vdW-DF-cx predicts that Li2ZnBr4 (P-42m) has a volume of 27.4 Å³ per atom. In the lab, Li2ZnBr4 (Pnma) shows a volume of 24.79 Å³/atom (diffraction).
PET-MAD-S 1.6 (machine-learned potential) gives BaHfSe3 (No. 2) a formation energy of -1.90 eV per atom.
DFT-r2SCAN predicts that La3NAs2 (No. 71) has a formation energy of -1.56 eV per atom.
DFT-HSE06 predicts that TiAu4Ag (No. 12) (lattice fixed to that of HfAu4Ag) has a computed band gap of 0.00 eV.